Relaxed structures from a DFT study of Gd on Al's site in LaAlO3 (R-3c)

They can include metastable forms and reference structures, such as a clean host or a free molecule. Learned potentials proposed many of the starting structures, and made any amorphous part.

A periodic cell (Al15GdLa16O48), relaxed in r2SCAN:
80
Lattice="-5.3688 3.0997 8.7405 -5.3688 -3.0997 -8.7405 0 -6.1993 8.7405" pbc="T T T"
La -5.402 -3.095 -5.361
Al -5.368 -6.197 -4.369
O -5.402 -4.581 -3.356
O -4.096 -2.249 -3.304
O -6.763 -2.276 -3.164
Al -5.361 -3.094 -2.181
O -3.961 -3.912 -1.207
La -5.38 -6.109 -1.142
O -6.632 -3.941 -1.06
La -7.99 -1.624 -1.121
La -2.72 -1.563 -1.11
O -5.325 -1.611 -1.009
Gd -5.367 -9.296 0.001
Al -8.052 -4.646 0.002
Al -2.684 -4.646 0.002
O -5.413 -7.365 0.916
O -2.647 -2.985 0.936
O -8.168 -2.996 0.95
O -6.865 -0.642 0.999
La -5.357 -3.086 1.076
O -4.074 -5.187 1.155
O -1.705 -0.551 1.158
O -6.804 -5.241 1.29
O -4.246 -0.799 1.293
O -9.45 -0.744 1.538
Al -5.369 -6.129 2.212
Al -8.015 -1.568 2.238
Al -2.741 -1.559 2.219
O -3.952 -7.098 3.099
O -6.571 -2.411 3.072
O -1.195 -2.314 3.102
O -6.645 -7.134 3.248
La -2.682 -4.667 3.264
La -8.035 -4.629 3.286
O -3.901 -2.522 3.317
La -5.378 0.021 3.274
O -9.226 -2.488 3.413
O -5.336 -4.77 3.482
O -7.884 -0.105 3.471
O -2.742 -0.11 3.473
Al -8.052 -7.747 4.371
Al -2.683 -7.747 4.371
Al -5.367 -3.097 4.372
O -7.992 -6.085 5.271
O -2.851 -6.089 5.271
O -1.509 -3.705 5.331
O -5.399 -1.425 5.263
O -6.835 -3.671 5.426
La -5.357 -6.215 5.469
La -2.7 -1.565 5.458
La -8.053 -1.526 5.48
O -4.091 0.939 5.494
O -9.54 -3.881 5.64
O -6.783 0.903 5.643
O -4.163 -3.782 5.671
Al -7.993 -4.634 6.524
Al -2.72 -4.625 6.505
Al -5.367 -0.063 6.531
O -1.285 -5.451 7.204
O -6.488 -5.393 7.45
O -3.931 -0.95 7.454
O -9.027 -5.642 7.588
O -6.66 -1.004 7.591
O -3.869 -5.551 7.744
La -5.378 -3.107 7.666
O -8.087 -3.208 7.807
O -2.567 -3.197 7.793
O -5.323 1.175 7.825
Al -5.367 -6.196 8.742
O -5.41 -4.582 9.752
O -4.104 -2.251 9.803
La -8.014 -4.631 9.854
La -2.747 -4.569 9.864
La -5.355 -0.085 9.882
O -6.774 -2.281 9.952
Al -5.374 -3.099 10.925
O -3.972 -3.918 11.907
O -6.639 -3.945 12.048
O -5.333 -1.612 12.099
La -5.333 -3.1 14.103

A periodic cell (Al15GdLa16O48, charge +2), relaxed in r2SCAN with forces of up to 0.15 eV/Å left:
80
Lattice="-5.3688 3.0997 8.7405 -5.3688 -3.0997 -8.7405 0 -6.1993 8.7405" pbc="T T T"
La -5.362 -3.085 -5.407
Al -5.359 -6.185 -4.361
O -4.093 -2.301 -3.364
O -5.427 -4.617 -3.332
O -6.774 -2.323 -3.212
Al -5.369 -3.118 -2.225
La -2.928 -1.508 -1.262
O -3.958 -3.888 -1.221
La -5.359 -6.102 -1.122
O -6.627 -3.902 -1.064
La -7.833 -1.577 -1.131
O -5.372 -1.571 -1.084
Al -8.02 -4.619 -0.015
O -1.106 -1.771 0.097
O -4.086 -5.457 0.962
O -1.675 -0.76 1.031
O -6.841 -0.658 0.973
O -5.561 -7.612 1.068
O -8.063 -3.076 1.055
La -5.348 -3.127 1.084
O -6.767 -5.353 1.187
O -2.89 -3.163 1.154
O -4.214 -0.814 1.262
O -9.444 -0.873 1.441
Al -5.35 -6.183 2.17
Al -7.976 -1.568 2.235
Al -2.771 -1.638 2.243
O -3.933 -7.076 3.093
O -6.524 -2.343 3.096
O -1.182 -2.298 3.102
La -2.685 -4.654 3.232
La -5.356 -0.01 3.246
O -6.621 -7.001 3.333
La -7.965 -4.657 3.269
O -5.243 -4.69 3.303
O -2.629 -0.03 3.308
O -9.2 -2.463 3.444
O -7.865 -0.067 3.428
O -3.885 -2.384 3.457
Al -8.037 -7.728 4.36
Al -5.346 -3.095 4.355
O -8.049 -6.125 5.336
O -2.864 -6.147 5.332
O -6.818 -3.775 5.304
O -1.515 -3.76 5.258
La -5.376 -6.165 5.391
O -5.423 -1.506 5.365
La -8.057 -1.571 5.473
La -2.666 -1.557 5.459
O -4.12 0.931 5.538
O -9.537 -3.875 5.646
O -4.181 -3.855 5.624
O -6.71 0.944 5.703
Al -7.96 -4.615 6.493
Al -2.718 -4.609 6.476
Al -5.386 -0.12 6.469
O -1.279 -5.386 7.239
O -6.448 -5.359 7.432
O -8.952 -5.539 7.65
La -5.371 -3.103 7.641
O -2.617 -3.064 7.638
O -3.982 -0.627 7.597
O -7.927 -3.1 7.657
O -6.591 -0.818 7.689
O -3.866 -5.458 7.788
Gd -10.632 -6.189 8.638
Al -5.356 -6.169 8.746
Al -8.023 -1.52 8.734
La -7.964 -4.579 9.836
O -5.427 -4.613 9.791
La -2.731 -4.544 9.83
O -4.045 -2.352 9.756
O -6.743 -2.308 9.936
La -5.19 -0.204 10.01
Al -5.355 -3.135 10.918
O -3.96 -3.925 11.911
O -6.625 -3.91 12.073
O -5.261 -1.602 12.057
Al -8.038 -4.64 13.085
La -5.334 -3.033 14.022

A periodic cell (Al15GdLa16O48, charge +1, atomic moments summing to 0.9 μB), relaxed in r2SCAN with forces of up to 0.18 eV/Å left:
80
Lattice="-5.3688 3.0997 8.7405 -5.3688 -3.0997 -8.7405 0 -6.1993 8.7405" pbc="T T T"
La -5.406 -3.094 -5.358
Al -5.368 -6.196 -4.369
O -5.404 -4.582 -3.355
O -4.094 -2.248 -3.301
O -6.763 -2.277 -3.168
Al -5.363 -3.094 -2.182
O -3.966 -3.909 -1.202
La -5.377 -6.103 -1.139
O -6.637 -3.942 -1.063
La -7.984 -1.621 -1.123
La -2.732 -1.57 -1.119
O -5.33 -1.609 -1.011
Gd -5.367 -9.296 0.002
Al -8.052 -4.646 0.001
Al -2.683 -4.647 0.001
O -5.437 -7.378 0.939
O -2.657 -2.993 0.945
O -8.159 -3.003 0.957
O -6.85 -0.648 1.011
O -4.073 -5.207 1.146
La -5.351 -3.088 1.073
O -1.7 -0.564 1.163
O -6.798 -5.248 1.277
O -4.227 -0.792 1.277
O -9.431 -0.739 1.527
Al -5.367 -6.127 2.215
Al -8.011 -1.571 2.238
Al -2.742 -1.568 2.223
O -3.956 -7.088 3.112
O -6.58 -2.407 3.084
O -1.209 -2.321 3.115
O -6.646 -7.116 3.259
La -2.679 -4.665 3.263
La -8.041 -4.629 3.28
O -3.91 -2.51 3.315
La -5.374 0.022 3.277
O -9.236 -2.481 3.403
O -5.335 -4.759 3.467
O -7.893 -0.099 3.463
O -2.733 -0.101 3.459
Al -8.052 -7.746 4.371
Al -2.683 -7.747 4.371
Al -5.367 -3.097 4.372
O -8.001 -6.092 5.285
O -2.842 -6.095 5.279
O -1.499 -3.712 5.341
O -5.4 -1.434 5.276
O -6.825 -3.684 5.427
La -5.36 -6.215 5.467
La -2.696 -1.565 5.462
La -8.057 -1.529 5.481
O -4.088 0.923 5.484
O -9.526 -3.872 5.628
O -6.778 0.896 5.631
O -4.155 -3.788 5.659
Al -7.993 -4.625 6.52
Al -2.724 -4.623 6.505
Al -5.368 -0.066 6.528
O -1.304 -5.454 7.217
O -6.508 -5.401 7.465
O -3.937 -0.946 7.465
O -9.035 -5.629 7.581
O -6.662 -0.987 7.598
O -3.884 -5.546 7.733
La -5.383 -3.105 7.669
O -8.078 -3.2 7.798
O -2.574 -3.191 7.786
O -5.299 1.184 7.805
Al -5.367 -6.196 8.742
O -5.406 -4.584 9.754
O -4.098 -2.251 9.806
La -8.004 -4.627 9.86
La -2.752 -4.572 9.867
O -6.769 -2.285 9.945
La -5.357 -0.09 9.883
Al -5.371 -3.099 10.925
O -3.973 -3.917 11.912
O -6.642 -3.945 12.043
O -5.332 -1.611 12.098
La -5.328 -3.098 14.101

A periodic cell (Al39GdLa40O120), relaxed in r2SCAN:
200
Lattice="-2.6844 -4.6495 13.1107 8.0532 7.7492 8.7405 -13.4219 1.5498 4.3702" pbc="T T T"
Gd 0.001 0 0
O 1.456 2.335 3.179
La -5.378 0.003 3.292
O -1.246 2.145 3.287
La -0.002 -0.004 3.379
O -2.821 -0.092 3.456
Al -8.042 1.561 4.364
Al -2.696 1.553 4.384
O -9.508 0.942 5.424
O -2.601 3.173 5.368
O 2.724 3.17 5.37
La -2.689 -1.552 5.472
O 1.236 0.921 5.451
O -4.151 0.99 5.47
La -5.377 3.114 5.463
La -0.003 3.102 5.478
O -6.828 0.742 5.585
O -1.445 0.743 5.577
O -12.141 0.665 5.834
Al -10.69 -0.036 6.616
Al -5.365 0.011 6.557
Al -0.001 0.002 6.579
Al -2.684 4.65 6.555
Al 2.673 4.642 6.55
O -3.888 -0.712 7.496
O -6.614 3.886 7.536
O 4.115 3.883 7.542
La -8.051 1.557 7.649
La -2.688 1.551 7.64
O -3.929 3.707 7.639
O -1.245 3.909 7.555
La 5.309 6.156 7.625
O -6.582 -0.942 7.676
O -1.23 -0.921 7.682
O -0.061 1.493 7.735
O -9.296 3.735 7.661
O 1.433 3.724 7.657
O 2.638 6.129 7.732
O -10.701 1.461 7.818
O -5.437 1.48 7.763
Al -8.053 -1.549 8.74
Al -2.697 -1.532 8.725
Al -5.37 3.103 8.732
Al 0.001 3.098 8.739
Al -10.728 3.101 8.757
O -4.205 -2.099 9.716
O -8.023 0.091 9.717
O -2.645 0.078 9.739
O -5.307 4.73 9.676
O 0.064 4.702 9.748
La -5.391 0.025 9.823
La -0.006 0.02 9.831
O -13.368 0.058 9.762
O -6.806 2.496 9.843
O -1.432 2.471 9.818
La -8.061 4.648 9.829
La -2.68 4.634 9.813
La 2.678 4.643 9.832
O 1.196 7.131 9.779
O -1.476 -2.354 9.949
La -10.73 0.004 9.857
O -4.115 2.329 9.94
O 1.246 2.287 9.924
O -1.454 6.923 9.938
O 6.357 7.198 9.923
O -6.866 -2.318 9.979
O -9.488 2.347 9.981
O 3.809 6.894 9.994
Al -5.417 -3.062 10.864
Al -8.062 1.554 10.937
Al -2.679 1.566 10.92
Al 2.685 1.551 10.925
Al -5.373 6.124 10.887
Al 0.014 6.191 10.911
Al 5.305 6.183 10.964
O -11.97 0.816 11.917
O -6.625 0.785 11.904
O -1.249 0.776 11.899
O -3.901 5.352 11.862
O 1.46 5.463 11.902
La -13.417 -1.545 12.012
La -8.065 -1.548 12.029
La -2.692 -1.461 11.977
O -9.301 0.593 12.027
O 1.44 0.612 12.013
O -3.94 0.652 12.029
La -10.733 3.099 12.03
La -5.366 3.075 12.017
La 0.006 3.099 12.01
O -6.644 5.146 11.957
O 4.142 5.216 12.043
O -1.223 5.279 12.037
La -2.614 7.671 11.99
O -10.811 -1.626 12.121
O -5.413 -1.6 12.122
O -0.066 -1.618 12.141
O -2.689 3.012 12.127
O 2.601 3.03 12.113
O -5.46 7.409 12.128
O -0.048 7.688 12.096
O -8.14 2.989 12.166
Al -10.74 0.005 13.114
Al -5.383 0.019 13.116
Al 0.003 0.019 13.113
Al -8.055 4.631 13.11
Al -2.669 4.632 13.105
Al 2.687 4.646 13.107
O -8.003 -3.038 14.126
O -2.59 -2.759 14.095
O -10.653 1.621 14.11
O -5.362 1.637 14.097
O 0.087 1.662 14.054
O -7.985 6.268 14.082
O -2.64 6.251 14.099
O 2.758 6.277 14.1
La -5.439 -3.021 14.231
O -12.194 -0.564 14.179
O -6.83 -0.628 14.184
La -8.058 1.553 14.21
La -2.686 1.577 14.207
La 2.681 1.553 14.192
O -9.491 4.039 14.21
O -4.112 3.999 14.193
O 1.25 4.058 14.196
La -5.361 6.112 14.245
La 0.013 6.198 14.192
O -9.512 -0.812 14.318
O -1.408 -0.495 14.265
O 3.918 3.836 14.306
O -6.803 3.873 14.323
O -1.427 3.867 14.319
O -4.152 -0.704 14.358
Al -13.356 -1.533 15.258
Al -8.067 -1.541 15.31
Al -2.679 -1.473 15.334
Al -5.372 3.085 15.302
Al 0.01 3.096 15.285
O -11.86 -2.245 16.226
O 1.437 2.302 16.239
O -1.187 6.97 16.243
O -14.41 -2.547 16.297
O -6.597 -2.271 16.283
O -3.936 2.323 16.284
O -9.299 2.363 16.297
O -6.577 7.006 16.275
O -9.248 -2.481 16.443
La -10.729 0.009 16.387
La -5.372 0.015 16.408
La 0.01 0.004 16.393
O -6.62 2.179 16.404
O -1.246 2.155 16.379
La -8.047 4.63 16.392
La -2.661 4.626 16.4
La 2.677 4.646 16.366
O -2.747 -0.078 16.544
O -8.116 -0.049 16.473
O -5.41 4.573 16.482
O -0.028 4.559 16.505
O 5.317 4.592 16.461
O -3.846 6.749 16.507
Al -2.682 1.547 17.49
Al 2.676 1.549 17.466
Al -8.053 1.553 17.482
Al -5.355 6.182 17.497
O 2.648 3.191 18.403
O -10.692 -1.477 18.488
O -7.991 3.158 18.486
O -2.613 3.17 18.46
O -6.822 5.573 18.541
O -1.469 5.593 18.546
La -13.362 -1.505 18.595
O -9.485 0.927 18.564
O -4.124 0.945 18.582
O 1.243 0.916 18.56
La -5.362 3.101 18.58
La 0 3.095 18.573
O -6.808 0.743 18.667
O -12.166 0.769 18.681
O -1.437 0.763 18.684
O -4.164 5.361 18.726
Al -8.052 4.649 19.643
Al -10.724 0.01 19.672
Al -2.687 4.64 19.665
O 4.087 3.985 20.388
O -6.607 3.907 20.644
O -1.223 3.911 20.638
La -8.051 1.549 20.744
La -2.678 1.536 20.756
O -9.288 3.73 20.77
O -3.901 3.661 20.752
O 1.455 3.709 20.797
O -10.774 1.48 20.853
O -5.452 1.478 20.852
Al -5.357 3.098 21.837
Al -0.01 3.09 21.857
La -8.05 4.653 22.842
O -5.232 4.743 22.765
O -6.806 2.505 22.934
La -2.674 4.648 22.927
O -9.508 2.318 23.045

A periodic cell (Al15GdLa16O48), relaxed in HSE06:
80
Lattice="-5.3688 3.0997 8.7405 -5.3688 -3.0997 -8.7405 0 -6.1993 8.7405" pbc="T T T"
La -5.399 -3.099 -5.354
Al -5.368 -6.196 -4.369
O -5.373 -4.576 -3.362
O -4.109 -2.22 -3.298
O -6.774 -2.295 -3.163
Al -5.361 -3.094 -2.182
O -3.95 -3.897 -1.213
La -5.38 -6.105 -1.148
O -6.621 -3.964 -1.065
La -7.983 -1.631 -1.125
La -2.726 -1.568 -1.108
O -5.352 -1.619 -1.002
Gd -5.367 -9.296 0.002
Al -8.052 -4.646 0.002
Al -2.683 -4.646 0.001
O -5.384 -7.357 0.905
O -8.142 -2.99 0.942
O -2.622 -2.981 0.929
O -6.873 -0.615 1.005
La -5.361 -3.084 1.083
O -4.083 -5.159 1.158
O -1.721 -0.525 1.162
O -6.819 -5.257 1.293
O -4.263 -0.817 1.296
O -9.464 -0.763 1.549
Al -5.368 -6.131 2.207
Al -8.018 -1.566 2.24
Al -2.74 -1.556 2.216
O -3.938 -7.081 3.094
O -6.563 -2.392 3.073
O -1.183 -2.297 3.101
O -6.634 -7.159 3.246
La -2.685 -4.667 3.261
La -8.028 -4.631 3.293
O -3.892 -2.541 3.312
La -5.382 0.015 3.275
O -9.214 -2.516 3.413
O -5.361 -4.773 3.483
O -7.906 -0.11 3.484
O -2.772 -0.114 3.481
Al -8.052 -7.746 4.371
Al -2.683 -7.746 4.371
Al -5.367 -3.097 4.372
O -7.963 -6.08 5.263
O -2.828 -6.084 5.259
O -1.52 -3.679 5.33
O -5.374 -1.42 5.261
O -6.844 -3.652 5.432
La -5.353 -6.207 5.468
La -2.706 -1.565 5.452
La -8.052 -1.526 5.482
O -4.101 0.964 5.497
O -9.552 -3.897 5.642
O -6.797 0.887 5.648
O -4.172 -3.801 5.671
Al -7.995 -4.637 6.527
Al -2.717 -4.627 6.504
Al -5.367 -0.062 6.536
O -1.272 -5.431 7.195
O -6.472 -5.375 7.446
O -3.916 -0.935 7.45
O -9.013 -5.667 7.582
O -6.651 -1.035 7.586
O -3.861 -5.58 7.738
La -5.373 -3.111 7.661
O -8.113 -3.212 7.814
O -2.593 -3.203 7.802
O -5.351 1.165 7.837
Al -5.368 -6.196 8.742
O -5.384 -4.575 9.745
O -4.115 -2.228 9.809
La -8.007 -4.627 9.851
La -2.754 -4.561 9.869
La -5.356 -0.086 9.89
O -6.786 -2.296 9.956
Al -5.374 -3.099 10.925
O -3.962 -3.899 11.906
O -6.626 -3.973 12.042
O -5.363 -1.617 12.105
La -5.335 -3.096 14.098

A periodic cell (Al15GdLa16O48, charge +1, net moment 1 μB), relaxed in HSE06:
80
Lattice="-5.3688 3.0997 8.7405 -5.3688 -3.0997 -8.7405 0 -6.1993 8.7405" pbc="T T T"
La -5.407 -3.088 -5.386
Al -5.362 -6.187 -4.345
O -5.352 -4.573 -3.361
O -4.106 -2.214 -3.296
O -6.773 -2.298 -3.169
Al -5.354 -3.101 -2.19
O -3.938 -3.884 -1.209
La -5.391 -6.12 -1.124
O -6.615 -3.97 -1.076
La -7.897 -1.6 -1.114
La -2.77 -1.56 -1.121
O -5.376 -1.614 -1.005
Al -8.048 -4.637 -0.005
Al -2.711 -4.63 0.048
O -5.401 -7.444 0.92
O -8.091 -3 0.948
O -2.643 -2.994 0.959
O -6.866 -0.593 1.009
O -4.096 -5.225 1.116
La -5.359 -3.092 1.094
O -1.687 -0.507 1.209
O -6.804 -5.295 1.262
O -4.245 -0.809 1.272
O -9.48 -0.841 1.498
Al -5.371 -6.158 2.194
Al -8.013 -1.57 2.228
Al -2.744 -1.546 2.223
O -3.948 -7.076 3.094
O -6.556 -2.363 3.078
O -1.196 -2.287 3.139
O -6.644 -7.147 3.253
La -2.701 -4.657 3.271
La -7.999 -4.647 3.29
O -3.897 -2.527 3.313
La -5.392 0.011 3.252
O -5.35 -4.76 3.442
O -9.211 -2.532 3.409
O -7.957 -0.1 3.442
O -2.818 -0.096 3.504
Al -8.064 -7.733 4.39
Al -5.362 -3.088 4.364
O -7.965 -6.075 5.284
O -2.809 -6.089 5.26
O -1.502 -3.687 5.346
O -5.365 -1.422 5.278
La -5.35 -6.201 5.442
O -6.832 -3.66 5.395
La -8.073 -1.536 5.438
La -2.687 -1.564 5.45
O -4.163 -3.813 5.648
O -6.79 0.861 5.603
O -4.109 1.041 5.581
O -9.543 -3.882 5.661
Al -7.971 -4.623 6.513
Al -2.709 -4.63 6.498
Al -5.325 -0.035 6.468
O -1.274 -5.436 7.208
O -6.463 -5.369 7.44
O -3.922 -0.882 7.459
O -8.991 -5.597 7.638
O -6.639 -0.97 7.623
O -3.866 -5.562 7.728
La -5.315 -3.143 7.662
O -2.61 -3.191 7.782
O -7.987 -3.109 7.752
O -5.664 1.016 7.905
Al -5.36 -6.183 8.739
Gd -5.36 3.041 8.7
O -5.379 -4.567 9.739
La -8.01 -4.61 9.848
O -4.107 -2.226 9.809
La -2.732 -4.572 9.879
O -6.791 -2.287 9.969
La -5.327 -0.103 9.995
Al -5.374 -3.102 10.919
O -3.972 -3.891 11.922
O -6.632 -3.973 12.028
O -5.362 -1.609 12.107
Al -8.054 -4.651 13.102
La -5.36 -3.052 14.057

A periodic cell (Al15GdLa16O48, charge +2), relaxed in HSE06 with forces of up to 0.11 eV/Å left:
80
Lattice="-5.3688 3.0997 8.7405 -5.3688 -3.0997 -8.7405 0 -6.1993 8.7405" pbc="T T T"
La -5.364 -3.083 -5.4
Al -5.359 -6.186 -4.361
O -4.114 -2.272 -3.369
O -5.41 -4.615 -3.337
O -6.789 -2.344 -3.204
Al -5.367 -3.12 -2.227
La -2.93 -1.508 -1.268
O -3.942 -3.877 -1.237
La -5.361 -6.088 -1.12
O -6.612 -3.919 -1.058
La -7.825 -1.588 -1.129
O -5.366 -1.579 -1.076
Al -8.023 -4.618 -0.013
O -1.115 -1.737 0.123
O -5.546 -7.601 1.049
O -4.108 -5.427 0.961
O -8.053 -3.069 1.047
O -1.696 -0.764 1.011
O -6.856 -0.632 0.973
La -5.346 -3.141 1.089
O -6.792 -5.368 1.203
O -2.893 -3.169 1.16
O -4.241 -0.838 1.275
O -9.474 -0.896 1.465
Al -5.351 -6.186 2.169
Al -7.982 -1.567 2.235
Al -2.776 -1.641 2.245
O -3.911 -7.062 3.077
O -6.506 -2.327 3.083
O -1.165 -2.28 3.092
La -2.698 -4.651 3.233
La -5.358 -0.009 3.243
O -6.601 -7.036 3.334
La -7.959 -4.653 3.271
O -5.266 -4.698 3.317
O -2.656 -0.039 3.319
O -7.879 -0.078 3.442
O -9.18 -2.497 3.452
O -3.869 -2.418 3.46
Al -8.037 -7.731 4.36
Al -5.348 -3.091 4.358
O -1.535 -3.738 5.244
O -8.014 -6.111 5.312
O -2.851 -6.143 5.323
O -6.838 -3.739 5.306
La -5.371 -6.16 5.391
La -2.67 -1.562 5.446
O -5.398 -1.491 5.355
La -8.059 -1.569 5.469
O -4.135 0.968 5.549
O -4.202 -3.872 5.633
O -9.559 -3.896 5.66
O -6.729 0.931 5.719
Al -7.958 -4.62 6.494
Al -2.717 -4.608 6.474
Al -5.384 -0.116 6.47
O -1.252 -5.357 7.217
O -6.423 -5.343 7.42
O -8.917 -5.589 7.647
La -5.368 -3.108 7.639
O -2.63 -3.062 7.641
O -3.97 -0.605 7.591
O -7.949 -3.118 7.676
O -6.576 -0.847 7.692
O -3.845 -5.476 7.799
Gd -10.622 -6.178 8.632
Al -5.353 -6.169 8.745
Al -8.025 -1.52 8.734
O -4.057 -2.344 9.75
La -7.955 -4.576 9.829
O -5.415 -4.608 9.785
La -2.733 -4.53 9.828
O -6.762 -2.321 9.95
La -5.189 -0.193 10.014
Al -5.353 -3.134 10.916
O -3.941 -3.905 11.902
O -6.609 -3.936 12.071
O -5.282 -1.603 12.056
Al -8.038 -4.64 13.082
La -5.338 -3.044 14.017

A periodic cell (Al15GdLa16O48, charge +2), relaxed in DD-RSH-CAM:
80
Lattice="-5.3688 3.0997 8.7405 -5.3688 -3.0997 -8.7405 0 -6.1993 8.7405" pbc="T T T"
La -5.367 -3.083 -5.394
Al -5.36 -6.187 -4.36
O -4.109 -2.281 -3.367
O -5.413 -4.615 -3.335
O -6.783 -2.337 -3.202
Al -5.366 -3.12 -2.227
La -2.921 -1.516 -1.272
O -3.944 -3.882 -1.236
La -5.363 -6.081 -1.124
O -6.613 -3.913 -1.056
La -7.824 -1.587 -1.131
O -5.366 -1.58 -1.078
Al -8.022 -4.618 -0.012
O -1.124 -1.726 0.138
O -4.106 -5.426 0.962
O -8.062 -3.07 1.044
O -1.694 -0.767 1.025
O -6.845 -0.643 0.974
O -5.556 -7.583 1.055
La -5.344 -3.133 1.089
O -6.79 -5.354 1.207
O -2.888 -3.166 1.153
O -4.231 -0.829 1.267
O -9.461 -0.886 1.465
Al -5.351 -6.181 2.17
Al -7.984 -1.566 2.234
Al -2.777 -1.64 2.243
O -3.914 -7.064 3.08
O -6.521 -2.337 3.091
O -1.176 -2.29 3.101
La -2.695 -4.65 3.231
La -5.358 -0.01 3.238
O -6.605 -7.028 3.335
O -5.265 -4.697 3.316
La -7.964 -4.648 3.276
O -2.652 -0.037 3.321
O -9.194 -2.488 3.447
O -3.88 -2.409 3.448
O -7.876 -0.077 3.443
Al -8.035 -7.73 4.358
Al -5.346 -3.092 4.356
O -2.85 -6.151 5.325
O -8.019 -6.116 5.314
O -6.825 -3.752 5.313
O -1.526 -3.744 5.25
La -5.367 -6.16 5.39
La -2.666 -1.561 5.446
O -5.4 -1.499 5.354
La -8.056 -1.575 5.471
O -4.135 0.958 5.542
O -4.188 -3.866 5.625
O -9.55 -3.887 5.653
O -6.719 0.926 5.713
Al -7.958 -4.623 6.495
Al -2.713 -4.61 6.471
Al -5.382 -0.128 6.464
O -1.268 -5.371 7.218
O -6.431 -5.354 7.426
O -8.925 -5.583 7.636
La -5.369 -3.11 7.64
O -2.625 -3.062 7.644
O -3.974 -0.616 7.587
O -7.947 -3.121 7.679
O -6.58 -0.849 7.685
O -3.852 -5.477 7.791
Gd -10.625 -6.165 8.644
Al -5.351 -6.169 8.745
Al -8.024 -1.522 8.733
La -7.943 -4.575 9.834
O -5.415 -4.607 9.784
La -2.739 -4.522 9.83
O -4.06 -2.34 9.751
O -6.758 -2.319 9.948
La -5.194 -0.194 10.013
Al -5.354 -3.134 10.915
O -3.946 -3.907 11.904
O -6.609 -3.932 12.072
O -5.279 -1.606 12.054
Al -8.04 -4.641 13.078
La -5.334 -3.04 14.016

A periodic cell (Al15GdLa16O48), relaxed in DD-RSH-CAM:
80
Lattice="-5.3688 3.0997 8.7405 -5.3688 -3.0997 -8.7405 0 -6.1993 8.7405" pbc="T T T"
La -5.402 -3.094 -5.353
Al -5.368 -6.197 -4.369
O -5.381 -4.573 -3.364
O -4.108 -2.224 -3.298
O -6.77 -2.289 -3.16
Al -5.361 -3.094 -2.181
O -3.951 -3.902 -1.216
La -5.377 -6.101 -1.146
O -6.621 -3.963 -1.066
La -7.98 -1.628 -1.126
La -2.729 -1.567 -1.11
O -5.344 -1.622 -0.999
Gd -5.368 -9.295 0.001
Al -8.052 -4.647 0.001
Al -2.683 -4.647 0.001
O -5.398 -7.356 0.913
O -8.147 -2.991 0.942
O -2.637 -2.983 0.93
O -6.867 -0.62 1.008
La -5.36 -3.086 1.085
O -4.081 -5.169 1.152
O -1.717 -0.539 1.164
O -6.818 -5.255 1.29
O -4.256 -0.807 1.292
O -9.453 -0.755 1.545
Al -5.369 -6.13 2.205
Al -8.02 -1.565 2.241
Al -2.741 -1.554 2.216
O -3.94 -7.084 3.096
O -6.57 -2.396 3.079
O -1.188 -2.305 3.104
O -6.637 -7.15 3.249
La -2.686 -4.662 3.262
La -8.027 -4.627 3.292
O -3.899 -2.529 3.312
La -5.378 0.015 3.277
O -9.225 -2.51 3.407
O -5.353 -4.769 3.476
O -7.905 -0.108 3.484
O -2.757 -0.11 3.479
Al -8.052 -7.746 4.371
Al -2.683 -7.746 4.371
Al -5.368 -3.097 4.372
O -7.978 -6.084 5.265
O -2.831 -6.086 5.259
O -1.511 -3.683 5.337
O -5.382 -1.425 5.267
O -6.836 -3.664 5.431
La -5.356 -6.207 5.466
La -2.708 -1.566 5.452
La -8.049 -1.532 5.481
O -4.098 0.958 5.494
O -9.547 -3.888 5.64
O -6.795 0.89 5.647
O -4.165 -3.797 5.664
Al -7.994 -4.639 6.527
Al -2.715 -4.629 6.502
Al -5.366 -0.063 6.538
O -1.283 -5.439 7.197
O -6.479 -5.386 7.451
O -3.917 -0.938 7.454
O -9.018 -5.655 7.58
O -6.654 -1.024 7.592
O -3.868 -5.574 7.735
La -5.376 -3.108 7.658
O -8.099 -3.21 7.813
O -2.588 -3.203 7.802
O -5.336 1.164 7.829
Al -5.368 -6.196 8.742
O -5.39 -4.571 9.742
O -4.113 -2.231 9.809
La -8.005 -4.625 9.854
La -2.754 -4.566 9.869
La -5.359 -0.094 9.889
O -6.784 -2.291 9.96
Al -5.374 -3.099 10.925
O -3.964 -3.905 11.903
O -6.627 -3.97 12.041
O -5.353 -1.62 12.106
La -5.334 -3.098 14.095
